DFT results

| Formula | Space group | System | Method | Volume [Å³ per atom] | lab value |
|---|---|---|---|---|---|
| Zn4Ca3As4 | Immm, no. 71 | at 5 GPa | PBEsol | 18.6 | - |
| rock-salt LaAs | - | - | MACE-MPA-0 (machine-learned potential) | 29.8 | volume 28.72 Å³/atom (diffraction) |
| NbRbSe3 | Amm2, no. 38 | - | PBEsol | 27.1 | - |
| Sc2AlLaO6 | P4/mmm, no. 123 | - | r2SCAN | 13.0 | - |